Computed values

* GeSe2 [P-3m1]: rev-vdW-DF2 incompressibility 35 GPa
* CdCl2-type NiCl2: rev-vdW-DF2 incompressibility 32 GPa; vs experiment: bulk modulus 25.3 GPa
* SnBr4 [P-43m]: r²SCAN+D3(BJ) incompressibility 6 GPa
* ordered InAs0.625Sb0.375 [Pm]: PET-MAD-S 1.6 (machine-learned potential) incompressibility 50 GPa
* InN [P63/mmc]: MACE-MPA-0 (machine-learned potential) incompressibility 169 GPa; vs experiment: InN (wurtzite, P63mc): bulk modulus 139 GPa (X-ray)
* MgZn3S2Te2 [P3m1]: PBE+D3(BJ) incompressibility 54 GPa
* rock-salt CdO: PET-OMat-S (machine-learned potential) incompressibility 122 GPa; vs experiment: bulk modulus 150 GPa (powder, high-pressure X-ray diffraction)
* PtCuSn2 [P-3m1]: PET-OMat-S (machine-learned potential) incompressibility 98 GPa
* In5Al2N7 [C2]: PET-OMat-S (machine-learned potential) incompressibility 137 GPa
* Sc3V3N8 [P-6]: PET-OMAD-S (machine-learned potential) incompressibility 123 GPa
* TaHf5CN5 [P3m1]: PET-OMAD-S (machine-learned potential) incompressibility 261 GPa
* Pd [Fm-3m]: LDA incompressibility 227 GPa; vs experiment: bulk modulus 190.9 GPa (fcc)
* BaGaGeH [P3m1]: MACE-MPA-0 (machine-learned potential) incompressibility 40 GPa
* GdLaPt4 [F-43m]: PET-OMat-S (machine-learned potential) incompressibility 145 GPa
* fcc Ni: MEAM (force field) incompressibility 186 GPa; vs experiment: bulk modulus 177.3 GPa (fcc)
* Mg3Pt3As4 [P-43m]: PET-OMat-S (machine-learned potential) incompressibility 80 GPa